DFT results

FeRh3Al2 in P4/mmm; DFT-PBEsol (remark: without LO-TO splitting); highest-frequency Γ mode without LO–TO splitting: 383 cm⁻¹
Cl3CsIIn2Tl in Pm, no. 6; PET-OMat-S (machine-learned potential) (remark: doubtful: it relaxed to a cell whose proportions differ from the given one's by over 8%; without LO-TO splitting); highest-frequency Γ mode without LO–TO splitting: 138 cm⁻¹
La2NiPdSb2 in P-6m2, no. 187; DFT-PBEsol (remark: without LO-TO splitting); highest-frequency Γ mode without LO–TO splitting: 213 cm⁻¹
Be2Hf in P6/mmm, no. 191, +1.5% uniaxial strain along [11-20]; DFT-r2SCAN (remark: without LO-TO splitting); highest-frequency Γ mode without LO–TO splitting: 630 cm⁻¹
Ba2SnAsBi in Cmc21; MACE-MPA-0 (machine-learned potential) (remark: without LO-TO splitting); highest-frequency Γ mode without LO–TO splitting: 145 cm⁻¹
Ir2Nb3Ti3 in Pmm2, no. 25; PET-OMat-S (machine-learned potential) (remark: without LO-TO splitting); highest-frequency Γ mode without LO–TO splitting: 331 cm⁻¹
AlN3Sc2 in Cmc21, no. 36; DFT-PBEsol (remark: without LO-TO splitting); highest-frequency Γ mode without LO–TO splitting: 711 cm⁻¹
ordered CdSe0.5Te0.5 in P-4m2, no. 115, +3% uniaxial strain along [100]; DFT-r2SCAN (remark: without LO-TO splitting); highest-frequency Γ mode without LO–TO splitting: 165 cm⁻¹
Pb3S3SeZn in R3m, no. 160; SevenNet-l3i5 (machine-learned potential) (remark: without LO-TO splitting); highest-frequency Γ mode without LO–TO splitting: 241 cm⁻¹
C2SiTa in P-4m2, no. 115, on the lattice of TiSiC2; PET-MAD-S 1.6 (machine-learned potential) (remark: without LO-TO splitting); highest-frequency Γ mode without LO–TO splitting: 810 cm⁻¹
FeGaAl in I4mm; DFT-PBEsol (remark: without LO-TO splitting); highest-frequency Γ mode without LO–TO splitting: 377 cm⁻¹
As3B4GaP2 in R3m, no. 160; PET-OMat-S (machine-learned potential) (remark: without LO-TO splitting); highest-frequency Γ mode without LO–TO splitting: 759 cm⁻¹
FeMn6W in Amm2, no. 38; PET-OMat-S (machine-learned potential) (remark: without LO-TO splitting); highest-frequency Γ mode without LO–TO splitting: 291 cm⁻¹
Ag2Ni5 in I4/mmm, no. 139; PET-OMat-S (machine-learned potential) (remark: without LO-TO splitting); highest-frequency Γ mode without LO–TO splitting: 262 cm⁻¹
F4O2Os in P61, no. 169, +1% biaxial strain in the (0001) plane; r2SCAN+D3(BJ) (remark: without LO-TO splitting); highest-frequency Γ mode without LO–TO splitting: 1021 cm⁻¹
Cu4UO5 in I4/m; SevenNet-0+D3(BJ) (machine-learned potential) (remark: without LO-TO splitting); highest-frequency Γ mode without LO–TO splitting: 641 cm⁻¹
InGaS2 in P3m1; MACE-MPA-0+D3(BJ) (machine-learned potential) (remark: without LO-TO splitting); highest-frequency Γ mode without LO–TO splitting: 324 cm⁻¹
B2 PuSe; DFT-r2SCAN (remark: doubtful; without LO-TO splitting); highest-frequency Γ mode without LO–TO splitting: 115 cm⁻¹
IrNi5 in C2/m, no. 12; PET-OMat-S (machine-learned potential) (remark: without LO-TO splitting); highest-frequency Γ mode without LO–TO splitting: 269 cm⁻¹
BiSb2Te4 in R-3m; rVV10 (remark: without LO-TO splitting); highest-frequency Γ mode without LO–TO splitting: 127 cm⁻¹
CN4Y5 in I4/m, no. 87; PET-OMAD-S (machine-learned potential) (remark: without LO-TO splitting); highest-frequency Γ mode without LO–TO splitting: 488 cm⁻¹
NbNi2Si2 in I4/mmm, no. 139; DFT-PBEsol (remark: without LO-TO splitting); highest-frequency Γ mode without LO–TO splitting: 553 cm⁻¹
OPbZr3 in Cmcm, no. 63; SevenNet-0 (machine-learned potential) (remark: without LO-TO splitting); highest-frequency Γ mode without LO–TO splitting: 487 cm⁻¹
B1 InN; DFT-HSE06 (remark: without LO-TO splitting); highest-frequency Γ mode without LO–TO splitting: 280 cm⁻¹ [observed: InN (F-43m): highest zone-centre phonon = 457 cm⁻¹ (film, Raman scattering)]